First-principles data

Crystal	Symmetry	System	expt.	Method	Remark	Static relative permittivity
Bi3YO4Se2	Amm2, #38	-	-	DFT (PBEsol)	-	71.2
AgBr	P42/mnm	-	AgBr (Fm-3m): static permittivity = 12.5 (295 K)	DFT (PBEsol)	doubtful	6.8
SnCuYS3	Ama2, #40	-	-	DFT (PBEsol)	-	31.0
NbK3S4	I-43m, #217	on the lattice of Tl3NbS4	-	DFT (PBEsol)	-	9.4
Ca2LaNbO6	R3	at 16 GPa	Ca2LaNbO6 (P21/c) at ambient pressure: static permittivity = 23 (ceramic, at microwave frequency)	DFT (PBEsol)	-	16.8
Ba2LuBiO6	Fm-3m	-	-	DFT (PBEsol)	-	41.8
BaGeAs2O8	C2/m	-3% biaxial strain in the (001) plane	-	DFT (PBEsol)	-	10.8
TiAg2MgS4	I-4, #82	-	-	DFT (PBEsol)	-	11.0
MgCd3S2TeSe	Cm	-	-	r2SCAN meta-GGA	-	9.0
K2Li2SeTe	P4mm	-1.2% uniaxial strain along [110]	-	DFT (PBEsol)	-	8.6
LuSF	P4/nmm, #129	-	-	r2SCAN meta-GGA	-	16.1
HfSrO3	R-3, #148	+1% biaxial strain in the (0001) plane	unstrained HfSrO3 (Pnma): static permittivity = 19 (approximate value)	r2SCAN meta-GGA	-	12.9
VScO4	P2/c, #13	-2.4% uniaxial strain along [010], other dimensions held	-	DFT (PBEsol)	doubtful: two programs disagree under PBEsol	27.2
KClF2	R-3m	-	-	r2SCAN meta-GGA	-	6.0
MgCdZn2Te4	Cm	-	-	DFT (PBEsol)	doubtful	10.7
Ba3SiSeS3O	R3m	-	-	DFT (PBEsol)	-	12.8
AuGaS2	I-42m	-	-	r2SCAN meta-GGA	-	8.8
CdZnTe2	Pmc21	+3% shear strain between [100] and [001]	-	DFT (PBEsol)	doubtful	11.3
CdSr2H6	Fm-3m, #225	-	-	DFT-LDA	doubtful	24.9
Mg2Sr3BaAs4	Cm, #8	-	-	r2SCAN meta-GGA	-	14.6
Al2TeSe4	I4/m	-	-	DFT (PBEsol)	-	17.0
RbBeCl3	Cmc21	-	-	r2SCAN meta-GGA	-	5.3
BaMg2As2O8	R-3	at 3 GPa	-	r²SCAN+D4	-	8.5
CdPb2S2Se	Cm, #8	+3% biaxial strain in the (001) plane, other dimensions held	-	r2SCAN meta-GGA	-	33.2
AgBa2O2F	R-3m, #166	-	-	DFT (PBEsol)	-	12.0
KTaF6	Fm-3m	-	-	DFT (PBEsol)	-	3.7
SnPbSi2O8	Cmm2	-	-	DFT (PBEsol)	doubtful	20.7
Mg5CaAs4	P-3m1, #164	-	-	DFT (PBEsol)	doubtful	19.3
pyrite-type GeN2	-	at 15 GPa	-	DFT (PBEsol)	-	14.1
K3Zn2F7	I4/mmm	-	-	DFT (PBEsol)	-	8.9
wurtzite BP	P63mc	-3.6% uniaxial strain along [0001], other dimensions held	unstrained BP (zincblende, F-43m): static permittivity = 11 (300 K)	DFT (PBEsol)	-	9.5
CdMgSi2Sb3P	P1, #1	-	-	DFT (PBEsol)	doubtful	16.2